[PET-OMat-S (machine-learned potential)] NiAs-type NiS, biaxial ε∥ = -1.2%, (0001) plane: volume per atom = 13 Å³/atom; vs measured: unstrained NiS (P63/mmc): volume = 13.71 Å³/atom (300 K, diffraction)
[SevenNet-l3i5 (machine-learned potential)] Mg₅Zn₂O₇ (space group I4/mmm, #139), -2.4% strain applied along the [001] axis: volume per atom = 10 Å³/atom
[PBE] Li₂BiNbO₆ (space group R3̄, #148), 8 GPa: volume per atom = 11 Å³/atom
[PET-MAD-S 1.6 (machine-learned potential)] B₄C₃ (space group R3̄m, #166): volume per atom = 6 Å³/atom
[PBEsol] GaAlO₃ (space group R3c, #161): volume per atom = 9 Å³/atom
[PET-MAD-S 1.6 (machine-learned potential)] ordered CdS₀.₆Se₀.₄ (space group R3m, #160): volume per atom = 27 Å³/atom
[SCC-DFTB (tight binding)] open-framework Si (Si24): volume per atom = 22 Å³/atom; vs measured: Si (Fd-3m): volume = 20.02 Å³/atom (298 K, diffraction)
[PBE+D3(BJ)] AuSe (space group P6₃mc, #186): volume per atom = 25 Å³/atom; vs measured: AuSe (C2/m): volume = 23.02 Å³/atom (diffraction)
[r2SCAN] ordered HgS₀.₈Te₀.₂ (space group I4̄m2, #119): volume per atom = 28 Å³/atom
[CHGNet 0.3.0+D3(BJ) (machine-learned potential)] GaSb: volume per atom = 28 Å³/atom
[PBE] GdPt₂AgZn₂ (space group Imm2, #44): volume per atom = 18 Å³/atom
[revPBE] cubic BSb: volume per atom = 18 Å³/atom
[rev-vdW-DF2] In4B2N3P3 (space group P3m1): volume per atom = 16 Å³/atom
[PBE] Be₁₂Hf (space group I4/mmm, #139): volume per atom = 9 Å³/atom
[PBE] D03 Fe₃Si: volume per atom = 11 Å³/atom; vs measured: volume = 11.24 Å³/atom (diffraction)
[PET-OMat-S (machine-learned potential)] Mn₂FePdNi₁₂ (space group Pmmm, #47): volume per atom = 11 Å³/atom
[optB88-vdW] ScTlS₂ (space group P6₃/mmc, #194): volume per atom = 23 Å³/atom
[PBE] α-FeSO4 (space group Cmcm), +1.2% uniaxial strain along [100]: volume per atom = 12 Å³/atom; vs measured: unstrained FeSO4 (Pnma): volume = 11.81 Å³/atom (293 K, diffraction)
[EAM (force field)] Zr₂PtCu (space group P4/mmm, #123): volume per atom = 18 Å³/atom
[PBE] AlBP₂ (space group Pm, #6), +1% strain applied along the [001] axis: volume per atom = 16 Å³/atom
[PET-MAD-S 1.6 (machine-learned potential)] Sn2HfTiO6 (space group Amm2), +1.2% uniaxial strain along [001]: volume per atom = 14 Å³/atom
[PET-OMat-S (machine-learned potential)] Li7NbO6 (space group R3), +1% biaxial strain in the (0001) plane: volume per atom = 10 Å³/atom
[r2SCAN] Ge2ZnO3 (space group C2/m): volume per atom = 14 Å³/atom
[MACE-MPA-0 (machine-learned potential)] CaSnTi₂O₆ (space group P4/mmm, #123): volume per atom = 12 Å³/atom
[PBEsol] CdHgS2 (space group Cm), +1% uniaxial strain along [100]: volume per atom = 25 Å³/atom
[PET-MAD-S 1.6 (machine-learned potential)] Mo₃Si₅C₈ (space group P3m1, #156): volume per atom = 11 Å³/atom
[PET-OMAD-S (machine-learned potential)] WGeSi (space group Pm, #6), biaxial ε∥ = -1%, (001) plane: volume per atom = 14 Å³/atom
[MACE-MPA-0 (machine-learned potential)] MgLaLuO₄ (space group I4mm, #107): volume per atom = 13 Å³/atom
[MACE-MPA-0 (machine-learned potential)] Pb₂SnTiO₆ (space group P4mm, #99): volume per atom = 15 Å³/atom
[LDA] Sn₂GeTe₃S₂Se (space group P3m1, #156): volume per atom = 25 Å³/atom
[CHGNet 0.3.0 (machine-learned potential)] WMoS3O (space group Imm2) (remark: doubtful): volume per atom = 18 Å³/atom
[PET-OMat-S+D3(BJ) (machine-learned potential)] MnO₂ (space group P4₂nm, #102), biaxial ε∥ = +2%, (001) plane: volume per atom = 10 Å³/atom; vs measured: unstrained MnO2 (P42/mnm): volume = 9.25 Å³/atom (diffraction)